Task: estimate the a learned potential, harmonic, on a structure that the potential relaxed and DFT didn't result for SeS [#5].
Answer: wavenumber of the lowest-lying q = 0 optical phonon computed with an ML potential (negative for an unstable mode) 37 cm⁻¹, highest zone-centre mode wavenumber from an ML force field neglecting LO/TO splitting 483 cm⁻¹, lowest phonon frequency at cell-doubling wavevectors from a machine-learning potential (negative if imaginary) 16 cm⁻¹, most negative phonon frequency (MLIP, 0 if no imaginary modes) -23 cm⁻¹ and upper limit of the phonon spectrum predicted by an ML potential 487 cm⁻¹

Q: What does a learned potential, harmonic, on a structure that the potential relaxed and DFT didn't give for Zr8H9 [F-43m]?
A: The wavenumber of the lowest-lying q = 0 optical phonon computed with an ML potential (negative for an unstable mode) is 77 cm⁻¹, the highest zone-centre mode wavenumber from an ML force field neglecting LO/TO splitting is 1309 cm⁻¹, the lowest phonon frequency at cell-doubling wavevectors from a machine-learning potential (negative if imaginary) is 60 cm⁻¹, the most negative phonon frequency (MLIP, 0 if no imaginary modes) is 0 cm⁻¹, the upper limit of the phonon spectrum predicted by an ML potential is 1315 cm⁻¹ and the ⟨ωph⟩ (ML potential) is 688 cm⁻¹.

Task: estimate the a learned potential, harmonic, on a structure that the potential relaxed and DFT didn't result for Cs₃Al₂Cr₄F₂₁ [#20].
Answer: wavenumber of the lowest-lying q = 0 optical phonon computed with an ML potential (negative for an unstable mode) 26 cm⁻¹, highest zone-centre mode wavenumber from an ML force field neglecting LO/TO splitting 721 cm⁻¹, lowest phonon frequency at cell-doubling wavevectors from a machine-learning potential (negative if imaginary) -52 cm⁻¹, most negative phonon frequency (MLIP, 0 if no imaginary modes) -52 cm⁻¹ and upper limit of the phonon spectrum predicted by an ML potential 734 cm⁻¹

Q: What does PET-MAD, harmonic (on a structure that the potential relaxed and DFT didn't) give for CsRbThBr₆ [#82]?
A: The wavenumber of the lowest-lying q = 0 optical phonon computed with an ML potential (negative for an unstable mode) is 19 cm⁻¹, the highest zone-centre mode wavenumber from an ML force field neglecting LO/TO splitting is 178 cm⁻¹, the lowest phonon frequency at cell-doubling wavevectors from a machine-learning potential (negative if imaginary) is 9 cm⁻¹, the most negative phonon frequency (MLIP, 0 if no imaginary modes) is 0 cm⁻¹, the upper limit of the phonon spectrum predicted by an ML potential is 194 cm⁻¹ and the ⟨ωph⟩ (ML potential) is 77 cm⁻¹.

Q: What does PET-MAD, harmonic (on a structure that the potential relaxed and DFT didn't) give for BOF [#38]?
A: The wavenumber of the lowest-lying q = 0 optical phonon computed with an ML potential (negative for an unstable mode) is 165 cm⁻¹, the highest zone-centre mode wavenumber from an ML force field neglecting LO/TO splitting is 1309 cm⁻¹, the lowest phonon frequency at cell-doubling wavevectors from a machine-learning potential (negative if imaginary) is -61 cm⁻¹, the most negative phonon frequency (MLIP, 0 if no imaginary modes) is -61 cm⁻¹ and the upper limit of the phonon spectrum predicted by an ML potential is 1503 cm⁻¹.

Q: What does a learned potential, harmonic, on a structure that the potential relaxed and DFT didn't give for Mg₂B₃H₁₃ [#5]?
A: The wavenumber of the lowest-lying q = 0 optical phonon computed with an ML potential (negative for an unstable mode) is -21 cm⁻¹, the highest zone-centre mode wavenumber from an ML force field neglecting LO/TO splitting is 2502 cm⁻¹, the lowest phonon frequency at cell-doubling wavevectors from a machine-learning potential (negative if imaginary) is -30 cm⁻¹ and the upper limit of the phonon spectrum predicted by an ML potential is 2504 cm⁻¹.

Task: estimate the a learned potential, harmonic, on a structure that the potential relaxed and DFT didn't result for BaSrSnO₄ [#107].
Answer: wavenumber of the lowest-lying q = 0 optical phonon computed with an ML potential (negative for an unstable mode) 91 cm⁻¹, highest zone-centre mode wavenumber from an ML force field neglecting LO/TO splitting 684 cm⁻¹, lowest phonon frequency at cell-doubling wavevectors from a machine-learning potential (negative if imaginary) -40 cm⁻¹, most negative phonon frequency (MLIP, 0 if no imaginary modes) -40 cm⁻¹ and upper limit of the phonon spectrum predicted by an ML potential 786 cm⁻¹

Task: estimate the PET-MAD, harmonic, on a structure that the potential relaxed and DFT didn't result for KNi₄Be₂As₂ [#123].
Answer: wavenumber of the lowest-lying q = 0 optical phonon computed with an ML potential (negative for an unstable mode) 103 cm⁻¹, highest zone-centre mode wavenumber from an ML force field neglecting LO/TO splitting 492 cm⁻¹, lowest phonon frequency at cell-doubling wavevectors from a machine-learning potential (negative if imaginary) 31 cm⁻¹, most negative phonon frequency (MLIP, 0 if no imaginary modes) 0 cm⁻¹, upper limit of the phonon spectrum predicted by an ML potential 499 cm⁻¹ and ⟨ωph⟩ (ML potential) 239 cm⁻¹

Task: estimate the PET-MAD, harmonic (on a structure that the potential relaxed and DFT didn't) result for NaLiBa₂H₆ [#225].
Answer: wavenumber of the lowest-lying q = 0 optical phonon computed with an ML potential (negative for an unstable mode) 72 cm⁻¹, highest zone-centre mode wavenumber from an ML force field neglecting LO/TO splitting 1192 cm⁻¹, lowest phonon frequency at cell-doubling wavevectors from a machine-learning potential (negative if imaginary) 65 cm⁻¹, most negative phonon frequency (MLIP, 0 if no imaginary modes) 0 cm⁻¹, upper limit of the phonon spectrum predicted by an ML potential 1192 cm⁻¹ and ⟨ωph⟩ (ML potential) 528 cm⁻¹

Task: estimate the PET-MAD, harmonic, on a structure that the potential relaxed and DFT didn't result for TlYI₄ [#2].
Answer: wavenumber of the lowest-lying q = 0 optical phonon computed with an ML potential (negative for an unstable mode) 19 cm⁻¹, highest zone-centre mode wavenumber from an ML force field neglecting LO/TO splitting 172 cm⁻¹, lowest phonon frequency at cell-doubling wavevectors from a machine-learning potential (negative if imaginary) 8 cm⁻¹, most negative phonon frequency (MLIP, 0 if no imaginary modes) 0 cm⁻¹, upper limit of the phonon spectrum predicted by an ML potential 186 cm⁻¹ and ⟨ωph⟩ (ML potential) 71 cm⁻¹

Q: What does PET-MAD, harmonic (on a structure that the potential relaxed and DFT didn't) give for SrIr₃Si₂ [#191] (element: Sr)?
A: The wavenumber of the lowest-lying q = 0 optical phonon computed with an ML potential (negative for an unstable mode) is 89 cm⁻¹, the highest zone-centre mode wavenumber from an ML force field neglecting LO/TO splitting is 425 cm⁻¹, the lowest phonon frequency at cell-doubling wavevectors from a machine-learning potential (negative if imaginary) is -103 cm⁻¹, the most negative phonon frequency (MLIP, 0 if no imaginary modes) is -103 cm⁻¹ and the upper limit of the phonon spectrum predicted by an ML potential is 453 cm⁻¹.

When SrCO3 (Pnma) is measured, the highest zone-centre phonon is 1546 cm⁻¹ (298 K, Raman spectroscopy).
Task: estimate the PET-MAD, harmonic (on a structure that the potential relaxed and DFT didn't) result for SrCO₃ [#160].
Answer: wavenumber of the lowest-lying q = 0 optical phonon computed with an ML potential (negative for an unstable mode) 131 cm⁻¹, highest zone-centre mode wavenumber from an ML force field neglecting LO/TO splitting 1411 cm⁻¹, lowest phonon frequency at cell-doubling wavevectors from a machine-learning potential (negative if imaginary) 78 cm⁻¹, most negative phonon frequency (MLIP, 0 if no imaginary modes) 0 cm⁻¹, upper limit of the phonon spectrum predicted by an ML potential 1510 cm⁻¹ and ⟨ωph⟩ (ML potential) 512 cm⁻¹

Q: What does PET-MAD, harmonic (on a structure that the potential relaxed and DFT didn't) give for TlSnS₂ [#12]?
A: The wavenumber of the lowest-lying q = 0 optical phonon computed with an ML potential (negative for an unstable mode) is -84 cm⁻¹, the highest zone-centre mode wavenumber from an ML force field neglecting LO/TO splitting is 238 cm⁻¹, the lowest phonon frequency at cell-doubling wavevectors from a machine-learning potential (negative if imaginary) is -91 cm⁻¹, the most negative phonon frequency (MLIP, 0 if no imaginary modes) is -91 cm⁻¹ and the upper limit of the phonon spectrum predicted by an ML potential is 263 cm⁻¹.

Q: What does a learned potential, harmonic, on a structure that the potential relaxed and DFT didn't give for Pb2GaCl7 [Pmn21]?
A: The wavenumber of the lowest-lying q = 0 optical phonon computed with an ML potential (negative for an unstable mode) is 23 cm⁻¹, the highest zone-centre mode wavenumber from an ML force field neglecting LO/TO splitting is 396 cm⁻¹, the lowest phonon frequency at cell-doubling wavevectors from a machine-learning potential (negative if imaginary) is 16 cm⁻¹, the most negative phonon frequency (MLIP, 0 if no imaginary modes) is 0 cm⁻¹, the upper limit of the phonon spectrum predicted by an ML potential is 401 cm⁻¹ and the ⟨ωph⟩ (ML potential) is 142 cm⁻¹.

Q: What does a learned potential, harmonic, on a structure that the potential relaxed and DFT didn't give for SrFe₂O₄ [#36]?
A: The wavenumber of the lowest-lying q = 0 optical phonon computed with an ML potential (negative for an unstable mode) is 52 cm⁻¹, the highest zone-centre mode wavenumber from an ML force field neglecting LO/TO splitting is 785 cm⁻¹, the lowest phonon frequency at cell-doubling wavevectors from a machine-learning potential (negative if imaginary) is 41 cm⁻¹, the most negative phonon frequency (MLIP, 0 if no imaginary modes) is 0 cm⁻¹, the upper limit of the phonon spectrum predicted by an ML potential is 800 cm⁻¹ and the ⟨ωph⟩ (ML potential) is 329 cm⁻¹.

Task: estimate the PET-MAD, harmonic (on a structure that the potential relaxed and DFT didn't) result for CaBi2SeS3 [R3m].
Answer: wavenumber of the lowest-lying q = 0 optical phonon computed with an ML potential (negative for an unstable mode) 30 cm⁻¹, highest zone-centre mode wavenumber from an ML force field neglecting LO/TO splitting 271 cm⁻¹, lowest phonon frequency at cell-doubling wavevectors from a machine-learning potential (negative if imaginary) 14 cm⁻¹, most negative phonon frequency (MLIP, 0 if no imaginary modes) 0 cm⁻¹, upper limit of the phonon spectrum predicted by an ML potential 289 cm⁻¹ and ⟨ωph⟩ (ML potential) 146 cm⁻¹